formula & space group & functional & remark & result & experiment \\
\hline
tetragonal ordered Mg$_{0.5}$Hg$_{0.5}$SiP$_2$ & I$\bar{4}$ & PBEsol & - & average ε$_∞$ 11.21; isotropically averaged refractive index n(λ → ∞) 3.347 & - \\
cubic LiZrRhSn & F$\bar{4}$3m & LDA & - & average ε$_∞$ 18.26; isotropically averaged refractive index n(λ → ∞) 4.273; extraordinary minus ordinary refractive index 0.000 & - \\
cubic Rb$_6$BiAsS$_8$ & P$\bar{4}$3m & PBEsol & doubtful & average ε$_∞$ 4.333; isotropically averaged refractive index n(λ → ∞) 2.082 & - \\
tetragonal K$_3$ZnH$_5$ & I4/mcm & PBEsol & - & average ε$_∞$ 3.123; isotropically averaged refractive index n(λ → ∞) 1.767; extraordinary minus ordinary refractive index 0.019 & - \\
monoclinic Mg$_3$Se$_2$Te & Cc & LDA & - & average ε$_∞$ 5.135; isotropically averaged refractive index n(λ → ∞) 2.266 & - \\
BeZnTeS & Cm & PBEsol & - & average ε$_∞$ 7.199; isotropically averaged refractive index n(λ → ∞) 2.683 & - \\
YAlO3 & Pmc21 & N12 & - & average ε$_∞$ 3.808; isotropically averaged refractive index n(λ → ∞) 1.951 & YAlO3 (Pnma): refractive index = 1.97 (mean index); YAlO3 (orthorhombic distorted perovskite (Pbnm), Pnma): electronic permittivity = 3.677 (single crystal, along a, 300 K, spectroscopic ellipsometry) \\
cubic Ca$_2$ScSbO$_6$ & Fm$\bar{3}$m & PBEsol & - & average ε$_∞$ 4.208; isotropically averaged refractive index n(λ → ∞) 2.051; extraordinary minus ordinary refractive index 0.000 & - \\
rhombohedral ordered Ca$_3$Si$_{0.5}$Ge$_{0.5}$N$_3$ & R3 & PBEsol & doubtful & average ε$_∞$ 6.945; isotropically averaged refractive index n(λ → ∞) 2.635 & - \\
orthorhombic ordered MgTe$_{0.25}$S$_{0.75}$ & Amm2 & PBEsol & - & average ε$_∞$ 4.459; isotropically averaged refractive index n(λ → ∞) 2.112 & - \\
monoclinic ordered Sc$_{0.375}$In$_{0.125}$Al$_{0.5}$N & Pm & BLYP & - & average ε$_∞$ 5.600; isotropically averaged refractive index n(λ → ∞) 2.366 & - \\
Ti3Si5C8 & R3m & PBEsol & doubtful & average ε$_∞$ 11.99; isotropically averaged refractive index n(λ → ∞) 3.463 & - \\
orthorhombic RbSc$_2$F$_7$ & Cmmm & PBEsol & - & average ε$_∞$ 2.488; isotropically averaged refractive index n(λ → ∞) 1.577 & - \\
orthorhombic Sn$_3$TeO$_4$Br$_2$ & Amm2 & PBEsol & - & average ε$_∞$ 7.548; isotropically averaged refractive index n(λ → ∞) 2.747 & - \\
RbLi2SbBr6 & R-3 & LDA & - & average ε$_∞$ 3.520; isotropically averaged refractive index n(λ → ∞) 1.876; extraordinary minus ordinary refractive index -0.275 & - \\
orthorhombic Al$_5$InP$_2$As$_3$Sb & Pmm2 & PBEsol & doubtful & average ε$_∞$ 10.23; isotropically averaged refractive index n(λ → ∞) 3.199 & - \\
tetragonal ordered Cs$_{0.5}$K$_{0.25}$Rb$_{0.25}$CaBi & I4mm & PBEsol & doubtful & average ε$_∞$ 7.137; isotropically averaged refractive index n(λ → ∞) 2.671 & - \\
monoclinic BaPdO$_3$ & C2/m & PBEsol & - & average ε$_∞$ 5.847; isotropically averaged refractive index n(λ → ∞) 2.418 & - \\
orthorhombic KSrCaBiO$_5$ & Imm2 & PBEsol & - & average ε$_∞$ 4.056; isotropically averaged refractive index n(λ → ∞) 2.014 & - \\
rhombohedral Ga$_2$AlB$_5$N$_8$ & R3m & r2SCAN+D3(BJ) & - & average ε$_∞$ 4.863; isotropically averaged refractive index n(λ → ∞) 2.205 & - \\
SrSe3 & P-421m & PBEsol & doubtful & average ε$_∞$ 10.81; isotropically averaged refractive index n(λ → ∞) 3.289 & - \\
tetragonal ordered In$_{0.2}$Ga$_{0.4}$Al$_{0.4}$P & I$\bar{4}$m2 & r2SCAN+D3(BJ)-ATM & - & average ε$_∞$ 8.530; isotropically averaged refractive index n(λ → ∞) 2.921 & - \\
monoclinic Mg$_4$Zn$_2$S$_4$TeSe & Cm & PBEsol & - & average ε$_∞$ 5.194; isotropically averaged refractive index n(λ → ∞) 2.279 & - \\
rhombohedral magnesium aluminate & R3m & r²SCAN & - & average ε$_∞$ 2.951; isotropically averaged refractive index n(λ → ∞) 1.718; extraordinary minus ordinary refractive index -0.004 & MgAl2O4 (Fd-3m): electronic permittivity = 3 (square of refractive index); MgAl2O4 (cubic spinel, Fd-3m): refractive index = 1.72 (ceramic) \\
rhombohedral Rb$_3$K$_2$AgSb$_2$ & R$\bar{3}$m & PBEsol & doubtful & average ε$_∞$ 6.917; isotropically averaged refractive index n(λ → ∞) 2.630 & - \\
Al2TeSe4 & I4/m & PBEsol & - & average ε$_∞$ 9.581; isotropically averaged refractive index n(λ → ∞) 3.095 & - \\
tetragonal MgAl$_2$Se$_4$ & I$\bar{4}$2m & PBEsol & - & average ε$_∞$ 5.756; isotropically averaged refractive index n(λ → ∞) 2.399; extraordinary minus ordinary refractive index -0.088 & - \\
trigonal MgLaCuP$_2$ & P3m1 & PBEsol & doubtful & average ε$_∞$ 14.43; isotropically averaged refractive index n(λ → ∞) 3.798 & - \\
BaAgSbSe3 & P21/m & PBEsol & doubtful & average ε$_∞$ 11.12; isotropically averaged refractive index n(λ → ∞) 3.335 & - \\
triclinic AgZnPS$_3$O & P1 & PBEsol & - & average ε$_∞$ 5.384; isotropically averaged refractive index n(λ → ∞) 2.320 & - \\
monoclinic Cs$_2$KHSe$_2$O$_8$ & C2/m & PBEsol & - & average ε$_∞$ 2.638; isotropically averaged refractive index n(λ → ∞) 1.624 & - \\
cubic boron arsenide & F$\bar{4}$3m & PBEsol & - & average ε$_∞$ 9.873; isotropically averaged refractive index n(λ → ∞) 3.142; extraordinary minus ordinary refractive index 0.000 & refractive index = 3.29 (at 657 nm, Fabry-Perot interference) \\